Q: What does rVV10 give for CuC₂NH₂Br in P1̄?
A: The volume is 14 Å³ per atom.
Experimentally, it has a volume of 13.89 Å³/atom (120 K, diffraction).

Q: What does DFT-r2SCAN give for the ZnHg₂Te₃ (112̄0) surface in P3m1 (9.0 Å slab)?
A: The calculated direct band gap is 1.232 eV.

Q: What does DFT-HSE06 give for Ag_Rh in In₃Rh₂Sc₃ in P6̄2m (site fraction 1/6) (remark: doubtful)?
A: The substitution energy is 1.4 eV.

Q: What does DFT-PBEsol give for the (11-20) surface of SrZnGa in P63/mmc (6.8 Å film)?
A: The specific surface energy is 1.0 J m⁻².